Simulation summary

crystal & symmetry & system & functional & remark & result & measured \\
\hline
TaTiC2 & P4/mmm & - & DFT (LDA) & - & heat of formation -0.87 eV/atom & - \\
Sr2RuNbO6 & I4/m, no. 87 & +1.5% biaxial strain in the (001) plane, other dimensions held & DFT-PBEsol & - & average nearest-neighbor distance 2.130 angstrom; minimum first-shell coordination distance d_min of Sr 2.697 angstrom; longest Sr bond length in the first coordination shell 2.948 angstrom & - \\
CoZn & P6/mmm, no. 191 & spins ferromagnetic & WC & - & total magnetic moment per atom 0.64 μB per atom & - \\
GeSiN2O & P2_1, no. 4 & +2% biaxial strain in the (100) plane & DFT-PBE & - & strain perpendicular to the (100) plane -1.157 % & - \\
Y3Sc2InN6 & Pm & +3.6% shear strain between [100] and [010] & DFT-PBEsol & - & average nearest-neighbor distance 2.279 angstrom; minimum first-shell coordination distance d_min of Sc 2.232 angstrom; longest Sc bond length in the first coordination shell 2.378 angstrom & - \\
wurtzite GaN & - & - & DFT (LDA) & - & Voigt–Reuss–Hill shear modulus 111.5 GPa; Young's modulus (Voigt–Reuss–Hill average) 281.7 GPa; elastic tensor component C11 360.3 GPa; elastic tensor component C12 135.3 GPa; elastic tensor component C13 98.53 GPa & shear modulus 118 GPa, Young's modulus 295 GPa (nanoindentation), C11 390 GPa (wurtzite), C12 145 GPa (wurtzite), C13 106 GPa (single crystal, 300 K) \\
In2AlP2As & P3m1, no. 156 & at 2 GPa & DFT-PBE & doubtful & average electronic part of the relative permittivity 10.61; orientationally averaged refractive index in the long-wavelength limit 3.257 & - \\
HfNbC2 & P4/mmm, no. 123 & - & MACE-MPA-0 (machine-learned potential) & - & min. optical phonon freq. at Γ (imag. as negative) 158.2 cm^-1 & - \\
GeSb2SeTe3 & - & free-standing 2D crystal, -0.5% uniaxial strain along a shortest lattice vector & DFT-HSE06 & doubtful: the k-points may have missed a band edge, or a crossing of bands & calculated E_g 0.48 eV & - \\
ordered Si0.5Sn0.5 & F-43m, no. 216 & - & TPSS & doubtful: it includes the strain energy of another functional's geometry & relative energy E_rel (reference: P-3m1 structure) -92.93 meV per atom & - \\
rock-salt CsF & Fm-3m & - & PET-MAD-S 1.6 (machine-learned potential) & - & volume per atom 27.2 A^3/atom & volume 27.11 Å³/atom (diffraction) \\
Y3ReO8 & Cmcm, no. 63 & - & DFT-PBEsol & - & density ρ 6.632 g/cm3; average nearest-neighbor distance 2.028 angstrom; a-axis lattice constant 8.038 angstrom; lattice constant b 11.67 angstrom; c-axis length 6.202 angstrom; mean distance between the Y site and its first-shell neighbors 2.363 angstrom & - \\
EuPdPtAs2 & P4/nmm, no. 129 & +1.5% biaxial strain in the (001) plane & DFT-PBE & - & maximum atom-resolved spin moment 6.497 μ_B; energy difference ΔE with respect to the unstrained lattice 2.278 meV per atom; half-trace of the in-plane stress tensor (compression negative) 1.336 GPa & - \\
CoIr2 & P-3m1, no. 164 & - & DFT-PBEsol & - & total magnetic moment per atom 0.52 μB per atom & - \\
low-cristobalite GaPO4 & - & +1.6% uniaxial strain along [010] & DFT (LDA) & - & hole eff. mass (directional harmonic avg.) 3.337 m0 & - \\
Sr2HfTiO6 & I4/m & -1.5% biaxial strain in the (001) plane & DFT-PBEsol & - & strain perpendicular to the (001) plane 0.979 % & - \\
BiVTe3 & - & sheet, on the lattice of BiSbTe3 & r2SCAN+D3(BJ) & doubtful & electron affinity 4.63 eV & - \\
Mn10Ga3As3 & P-62m, no. 189 & - & DFT-PBE & - & volume per atom 13.8 A^3/atom & - \\
GeSi2O6 & C222, no. 21 & -1% uniaxial strain along [001] & DFT-PBE & doubtful & minimum first-shell coordination distance d_min of Ge 1.759 angstrom; longest Ge bond length in the first coordination shell 1.759 angstrom & - \\
Sr2TiLaO6 & Fm-3m, no. 225 & - & r2SCAN+rVV10 & - & near-Fermi-level density of states (DOS, window half-width ≈ 0.2 eV) 0.761 states/eV per atom & - \\
MoTiCr2N4 & P2/m, no. 10 & - & DFT-PBEsol & - & average distance from the Mo site to its 6 nearest neighbors 2.137 angstrom & - \\
B3 AlSb & - & +0.8% uniaxial strain along [110] & PET-MAD-S 1.6 (machine-learned potential) & - & volume per atom 29.7 A^3/atom & unstrained AlSb (F-43m): volume 28.86 Å³/atom (diffraction) \\
In2SeS & - & sheet & DFT-PBEsol & - & a-axis lattice constant 3.935 angstrom; lattice constant b 10.97 angstrom; average nearest-neighbor distance 2.565 angstrom; z_max − z_min of the atomic positions 3.246 angstrom & - \\
Cd2Zn2S3Se & P3m1 & - & PBE+D3(BJ) & - & effective mass of electrons 0.14 m0 & - \\